As2 P1 Sb1 (space group Pm, monoclinic); r2SCAN+rVV10 (remark: without LO-TO splitting); highest-frequency Γ mode without LO–TO splitting 320 cm^-1
TiFeCoAl (space group F-43m); r²SCAN (remark: without LO-TO splitting); highest-frequency Γ mode without LO–TO splitting 366 cm^-1
Cu2HgSiSe2S2 (space group C2); r²SCAN (remark: without LO-TO splitting); highest-frequency Γ mode without LO–TO splitting 483 cm^-1
Bi2 Fe2 O7 (space group Fd$\bar{3}$m, cubic); r2SCAN+U (remark: has imaginary modes; without LO-TO splitting); highest-frequency Γ mode without LO–TO splitting 523 cm^-1
ramsdellite TiO$_2$ (space group Pnma, orthorhombic); r²SCAN (remark: without LO-TO splitting); highest-frequency Γ mode without LO–TO splitting 864 cm^-1 [observed: TiO2 (rutile, P42/mnm): highest zone-centre phonon = 24.78 THz, or 826.6 cm⁻¹ (B2g mode, Raman scattering)]
ilmenite NiTiO$_3$ (space group R$\bar{3}$, rhombohedral); PBEsol+U (remark: without LO-TO splitting); highest-frequency Γ mode without LO–TO splitting 701 cm^-1 [observed: highest zone-centre phonon = 705 cm⁻¹ (powder, Raman spectroscopy)]
Mo1 O6 Y3 (space group R$\bar{3}$, rhombohedral); r2SCAN+U (remark: without LO-TO splitting); highest-frequency Γ mode without LO–TO splitting 634 cm^-1
NaVF4 (space group P21/c); r2SCAN+U (remark: without LO-TO splitting); highest-frequency Γ mode without LO–TO splitting 623 cm^-1